formula  symmetry  theory  volume per atom [A^3/atom]  lab value
orthorhombic PtAg intermetallic  Fddd  DFT (PBEsol)  15.7  -
orthorhombic palladium telluride PdTe2  Pnnm  optB88-vdW  27.3  PdTe2 (P-3m1): volume 23.90 Å³/atom (113 K, diffraction)